Calculated properties

orthorhombic PbSn (Pmna); LDA; volume 35 Å³ per atom
tetragonal Y₈Si₅C (I4̄), -1.2% biaxial strain in the (001) plane; r2SCAN+SOC; volume 23 Å³ per atom
Ca4TeSBr2 (P2/m); LDA; volume 26 Å³ per atom
orthorhombic ordered RuCuZn₁.₅Cd₀.₅ (Fmmm); vdW-DF3-opt1; volume 14 Å³ per atom
tetragonal Nb₃Mn₂Fe (P4/mmm); MACE-MPA-0 (machine-learned potential); volume 14 Å³ per atom
orthorhombic ordered In₀.₂Al₀.₈N (Imm2), -2% biaxial strain in the (001) plane; r2SCAN; volume 11 Å³ per atom
monoclinic ordered Cs₀.₅Rb₀.₅KAuSb (Pm), -0.5% biaxial strain in the (001) plane; PET-MAD-S 1.6 (machine-learned potential); volume 37 Å³ per atom
orthorhombic Ca₂Cu₂Sn (Cmmm); PET-OMat-S (machine-learned potential) (remark: doubtful: it relaxed to a cell whose proportions differ from the given one's by over 8%); volume 22 Å³ per atom
coesite (SiO₂); Vashishta (force field); volume 12 Å³ per atom [lab value: volume 11.45 Å³/atom (diffraction)]
LiSO3F (C2/m), +0.75% biaxial strain in the (001) plane; rVV10; volume 13 Å³ per atom [lab value: unstrained LiSO3F (C2/m): volume 13.50 Å³/atom (diffraction)]
hexagonal BaRh₃Al₂ (P6/mmm); PBEsol; volume 18 Å³ per atom
orthorhombic PdNiAuIn (Pmmm), -1% biaxial strain in the (001) plane; OFR2; volume 15 Å³ per atom
cubic NaLiO (F4̄3m); HSE06; volume 11 Å³ per atom
orthorhombic ordered Mg₀.₂Cd₀.₂Zn₀.₆O (Imm2); HSE06; volume 13 Å³ per atom
tetragonal Nb₂Zn (I4/mmm); MS2; volume 16 Å³ per atom
Li4RaSb2 (R-3m), -0.5% biaxial strain in the (0001) plane; HSEsol; volume 25 Å³ per atom